[PBEsol] ZrSi₄C₃Ge₂ (R3m), at 6 GPa (remark: doubtful: the cells may differ in a second way, such as a distortion that only some of them made, so their differences needn't come from the stated change): average volume per atom = 13.4 A^3/atom
[HSE06] B₂NP (P-6m2): calculated bandgap = 0.00 eV
[PBEsol] LaRh3 (R-3m), at 3 GPa: calculated bandgap = 0.00 eV [lab value: LaRh3 (CeNi3 type, P63/mmc) at ambient pressure: band gap = 0 eV (a metal, no gap)]
[PBEsol] Tl₃AsS₃ (R3m), +6.75% shear strain between [0001] and [11-20] (remark: without LO-TO splitting): maximum zone-center phonon frequency (no LO-TO splitting) = 344 cm^-1 [lab value: unstrained Tl3AsS3 (R3m): highest zone-centre phonon = 357 cm⁻¹ (powder, 77 K, infrared absorption)]
[PBE] KBiZr2O6 (P4/mmm) (remark: doubtful): hole effective mass (harmonic mean over directions) = 1.792 m_e
[LAK] ordered MoSe₁.₂₅S₀.₇₅ (Cm), -0.5% uniaxial strain along [010] (remark: doubtful): average electron effective mass = 0.65 m_e
[PBEsol] TiSnO4 (Cmmm), on the lattice of GeSnO4: ε∞ (isotropic average) = 5.660, static refractive index n(0) averaged over directions = 2.379
[PBEsol] VTa2NbS8 (Pmmm), -1% biaxial strain in the (001) plane: d_max from S to its first coordination shell = 2.484 Å, relative change in the (001) interplanar spacing = 0.271 %